When L12 Pt3Hf (Pm-3m, cubic) is calculated with BEEF-vdW, the volume per atom is 16.6 Å³ per atom. Experimentally, Pt3Hf (P63/mmc) has a volume of 15.83 Å³/atom (diffraction).

When MgAgRbCl4 (I4mm, tetragonal) is calculated with PET-OMat-S (machine-learned potential), the enthalpy of formation is -1.54 eV per atom.

When AlGa3PN3 (Pm, monoclinic) is calculated with SevenNet-0 (machine-learned potential), the volume per atom is 13.5 Å³ per atom.

We ran PBEsol+DMFT on infinite-layer CuCaO2 and found that its largest paramagnetic-state d-shell local moment at long times is 0.240 μ_B, its largest instantaneous d-electron local moment is 0.793 μ_B and its quasi-particle mass in units of the bare band mass is 2.100.

When SnZnBaSi2 (I-4m2, tetragonal) (on the lattice of BaZnAlSi2) is calculated with r2SCAN, the average nearest-neighbor distance ⟨dNN⟩ is 2.708 Å and the average of the 4 shortest interatomic distances from the Sn site is 2.630 Å.

We ran LDA on Ge2STe (Cm, monoclinic) (-1% biaxial strain in the (001) plane) and found that its strain energy is 1.174 meV/atom and its mean in-plane stress σ∥ (positive = tensile) is -0.856 GPa.

We ran PBEsol on TiTa3CN3 (Pm, monoclinic) and found that its lowest optical phonon frequency at Γ (imaginary shown as negative) is 134.6 cm^-1, its λ is 0.437 and its electronic mean free path ℓ at 300 K is 4.101 nm.

We ran PBEsol on Ru2LaSiAs (I4mm, tetragonal) (+0.5% biaxial strain in the (001) plane) and found that its DOS within ~0.2 eV of EF is 0.442 states/eV per atom, its strain energy is 0.811 meV/atom and its mean in-plane stress σ∥ (positive = tensile) is 1.561 GPa.

We ran HSE06 on SrKSb (P63/mmc, hexagonal) and found that its calculated band gap Eg is 1.05 eV.

When Hg2SiS4 (I-42m, tetragonal) is calculated with HSE06, the elastic stiffness constant C13 is 32.98 GPa, the elastic stiffness constant C33 is 53.79 GPa, the elastic stiffness constant C44 is 24.85 GPa, the VRH Poisson's ratio is 0.309, the polycrystalline longitudinal sound velocity is 3.316 km/s and the aggregate shear-wave velocity VS is 1.743 km/s.

When Sn3PbTe2Se2 (Cmmm, orthorhombic) is calculated with MACE-MPA-0 (machine-learned potential), the enthalpy of formation is -0.37 eV per atom.

When TlPN2 (Fd-3m) (on the lattice of CsPN2) is calculated with HSE06 (remark: without LO-TO splitting), the highest Γ-point phonon frequency is 1210 cm^-1.

When Cu4Cs4Te3Se (Cm, monoclinic) is calculated with PBEsol (remark: doubtful), the reciprocal of the direction-averaged inverse hole effective mass is 0.516 m₀.

We ran PET-OMAD-S+D3(BJ) (machine-learned potential) on Al2Ga5PAs6 (R3m, rhombohedral) and found that its bulk modulus B0 is 73 GPa.

When FeLiSeS (I212121, orthorhombic) is calculated with r2SCAN (remark: not the ground state; doubtful), the volume per atom is 19.3 Å³ per atom.

We ran r2SCAN on Ag2RbCsTe2 (P-3m1, trigonal) and found that its enthalpy of formation is -0.78 eV per atom.

When AuCo2MnN (P4/mmm, tetragonal) is calculated with r2SCAN, the lowest optical phonon frequency at Γ (imaginary shown as negative) is 138.0 cm^-1.

When SnPbSSe (R3m, rhombohedral) is calculated with N12, the lowest optical phonon frequency at Γ (imaginary shown as negative) is -27.06 cm^-1.

We ran r2SCAN on CsNdS2 (P63/mmc) (at 3 GPa) and found that its highest spin moment of any atom is 2.997 μ_B.

When Al2InScN4 (P2/m, monoclinic) (+1% biaxial strain in the (001) plane) is calculated with M06, the calculated Eg (direct) is 3.868 eV.

We ran PBEsol on AlGe3C3N (Pm, monoclinic) and found that its conduction-band effective mass is 0.40 m₀.

We ran r2SCAN0 on Ga2SiSe (I-42d) (+1% biaxial strain in the (100) plane) and found that its calculated band gap Eg is 2.47 eV.

We ran PBEsol on Lu2CuO4 (Cmce) and found that its enthalpy of formation is -2.57 eV per atom.

When Al3MgSr (I-4m2, tetragonal) is calculated with SevenNet-0 (machine-learned potential), the isotropic shear modulus μ (Hill approximation) is 15.17 GPa, the Hill Young's modulus EH is 40.63 GPa, the elastic stiffness constant C11 is 59.06 GPa, the elastic stiffness constant C12 is 26.70 GPa, the elastic stiffness constant C13 is 36.31 GPa and the elastic stiffness constant C33 is 65.63 GPa.

When Cs2NaKSe2 (P4mm, tetragonal) is calculated with r2SCAN+D3(BJ), the conduction-band effective mass is 0.38 m₀.

When RhLiNa2Cl6 (R3, rhombohedral) (+1.6% uniaxial strain along [0001], other dimensions held) is calculated with r2SCAN, the static dielectric constant is 5.6.

When Sn2CdPbTe2Se2 (Pmmm, orthorhombic) is calculated with optB88-vdW (remark: doubtful: the cell and its end members may not have kept one structure), the enthalpy of mixing ΔH_mix from the Pmmm end members PbCdSn2Se4 and PbCdSn2Te4 is 40.17 meV/atom.

We ran MACE-MPA-0 (machine-learned potential) on AlGaZnTa (I-4m2, tetragonal) and found that its enthalpy of formation is -0.16 eV per atom.

When In2CO (I-42d, tetragonal) is calculated with MACE-MPA-0 (machine-learned potential), the volume per atom is 16.5 Å³ per atom.

When CF4 phase II (at 4 GPa) is calculated with LDA (remark: without LO-TO splitting), the highest Γ-point phonon frequency is 1304 cm^-1.

We ran PBEsol on AlB3N3As (Pm, monoclinic) and found that its DOS within ~0.2 eV of EF is 0.144 states/eV per atom.

We ran PET-MAD-S 1.6 (machine-learned potential) on NbVAl6 (P4/mmm) and found that its volume per atom is 15.1 Å³ per atom.